DFT results

At the r2SCAN meta-GGA level, a neutral Ba interstitial in Ba6PtS5 in C2/m (36-atom cell) shows a largest shift of a host atom of 0.487 Å.
According to PBEsol+DMFT, a (110)-oriented surface of CoLaSrH6 in F-43m, no. 216 (t_film = 5.1 Å) has a computed band gap of 0.00 eV.
At the HSE06 hybrid DFT level, a (11-20)-oriented surface of Mo5Ta in P-3m1, no. 164 (t_film = 6.7 Å) (remark: doubtful: it includes the strain energy of another functional's geometry) shows a surface energy of 3.35 J/m2.
At the HSE06 hybrid DFT level, CdCu2GeS2Te2 in P1, no. 1 shows an onset of strong absorption (10 per μm) of 1.953 eV, a reflectance at 589 nm of 33.66 %, a refractive index at 589 nm of 3.628, an extinction coefficient at 589 nm of 0.675, a refractive index at 193 nm of 2.087 and an extinction coefficient at 193 nm of 1.907.
At the DD-r²SCANH level, ordered In0.75Al0.25P in I-42m, no. 121 shows a computed widest gap near the Fermi level of 2.221 eV and a computed gap between filled and empty levels of 2.221 eV. Experiment gives In0.75Al0.25P (alloy, P63mc) a band gap of 2.05 eV (nanostructure, 300 K, cathodoluminescence).
According to r2SCAN meta-GGA, gold replacing silicon (AuSi) in FeSi-type ruthenium monosilicide (site fraction 1/16) has a substitution energy of 3.67 eV.
At the r2SCAN meta-GGA level, InGaRu4Sc2 in P4/mmm, no. 123 shows a volume of 15.7 Å³/atom.
At the HSE06 hybrid DFT level, a (11-20)-oriented surface of GaRbSbH in P3m1, no. 156 (t_film = 4.4 Å) shows a surface energy of 0.33 J/m2.
According to r²SCAN+SOC, a (010)-oriented surface of IrY3 in Pnma, no. 62 (t_film = 4.6 Å) has a density of states within about 0.2 eV of the Fermi level of 0.775 states/eV per atom.
At the HSE06 hybrid DFT level, calcium metavanadate in C2/c, no. 15 shows a lattice constant a of 10.59 Å, a lattice constant b of 9.891 Å and a lattice constant c of 5.909 Å.
At the r2SCAN meta-GGA level, Ge substituting for Ag in Ag in Fm-3m (1 in 27) (remark: doubtful) shows a substitution energy of 0.39 eV.
According to HSE06 hybrid DFT, a (010)-oriented surface of Co3WTi2Ge3 in Amm2, no. 38 (t_film = 10.5 Å) has a net moment of 0.56 μB/atom.
According to r2SCAN meta-GGA, Hf3PbO7 in P21/m, no. 11 has a density of 8.982 g/cm³, a mean distance to the nearest neighbour of 2.031 Å, a lattice constant a of 6.980 Å, a lattice constant b of 3.975 Å, a lattice constant c of 11.49 Å and a β of the conventional cell of 97.72 °.
According to MACE-MPA-0 (machine-learned potential), platinum replacing palladium (Pt_Pd) in PdV7 in I4/mmm, no. 139 (site fraction 1/4) has a substitution energy of -1.11 eV.
At the HSE06 hybrid DFT level, a neutral native arsenic interstitial (As_i) in In3NPAs in Cm, no. 8 (supercell size: 36 atoms) (remark: doubtful) shows a net spin moment of the cell of 0.500 μB and a largest spin moment on one atom of 0.075 μB.
According to HSE06 hybrid DFT, a (110) film of InCu2Gd (~9 Å thick, outermost Gd replaced by Lu) has a density of states within about 0.2 eV of the Fermi level of 0.397 states/eV per atom, a spin polarisation near the Fermi level of 1.71 % and a largest spin moment on one atom of 7.133 μB.
At the MS-PBEl level, Y substituting for Hf in HfZrAsP in P-3m1 (1 in 8) (remark: doubtful: it includes the strain energy of another functional's geometry) shows a substitution energy of -0.39 eV.
According to r2SCAN meta-GGA, a neutral vacancy on the oxygen sublattice (VO) (site 2 of 2) in Ni3PtO6 in R3, no. 146 (supercell size: 40 atoms) has a mean outward shift of the defect site's first shell of neighbours of 0.008 Å and a largest shift of a host atom of 0.096 Å.
At the r2SCAN meta-GGA level, magnesium replacing titanium (MgTi) in ZnPdTi2 in I4/mmm, no. 139 (site fraction 1/18) shows a lattice constant a of 3.927 Å, a lattice constant c of 7.965 Å, a mean distance from the doped site to its 12 nearest neighbours of 2.815 Å and a change in volume per atom of 0.537 %.
At the PBEsol+SOC level, a (110) film of IrSr2 (~8 Å thick, outermost Ir replaced by Co) shows a work function of 2.77 eV.
At the PET-OMat-S+D3(BJ) (machine-learned potential) level, a neutral vacancy on the tellurium sublattice (VTe) (site 2 of 2) in Te3Se4 in C2/m, no. 12 (Te-rich limit, 35-atom supercell) shows a defect formation energy of -0.06 eV.
At the WC level, a (100)-oriented surface of ordered W0.75Mo0.25 in P4/nmm, no. 129 (t_film = 9.4 Å) shows a work function of 3.56 eV.
According to DFT (PBEsol), SnK2RbSb3 in Cm, no. 8 has a volume of 38.2 Å³/atom.
At the r²SCAN+SOC level, InZn2La4 in R-3m, no. 166 shows an energy of formation of -0.31 eV/atom.